DFT results

PET-OMAD-S (machine-learned potential) predicts that SnCSi4 (P1) has a transverse sound velocity v$_t$ of the polycrystalline aggregate of 3.766 km s⁻¹ and a θ$_D$^el of 476.5 K.

DFT (PBEsol) predicts that vanadium on the Ti site in anatase TiO$_2$ (I4$_1$/amd) (25% V doping, +0.75% biaxial strain in the (001) plane) has a net spin magnetization integrated over the cell of 0.980 Bohr magnetons and a highest spin magnetic moment among all atomic sites of 0.842 Bohr magnetons.

DFT (PBE) gives ScNbGa2Sb2 (Amm2) an average DOS within approximately ±0.2 eV of the Fermi level of 0.327 states/eV per atom.

DFT-LDA gives Zn2CdMn3Te6 (P312) (remark: not the ground state; doubtful: it includes the strain energy of another functional's geometry) an enthalpy of formation of 0.13 eV per atom.

DFT (PBE) gives rock-salt HfN (Fm-3m) an atomic volume of 11.5 Å³ per atom. Measurements on it find a volume of 11.53 Å³/atom (diffraction).

r2SCAN meta-GGA gives a neutral missing S atom (site 3 of 3) in LiTi$_3$S$_6$ (P$\bar{3}$m1) (40-atom simulation cell) an average DOS within approximately ±0.4 eV of the Fermi level of 0.429 states/eV per atom.

WC gives ordered NaTa$_{0.5}$Nb$_{0.5}$O$_3$ (R$\bar{3}$) (remark: doubtful: it includes the strain energy of another functional's geometry) an enthalpy of formation of -2.72 eV per atom.

SevenNet-l3i5 (machine-learned potential) predicts that P on the C site in 3C-SiC (F$\bar{4}$3m) (sublattice concentration 1/16) has a substitution energy E$_{sub}$ of 1.10 eV.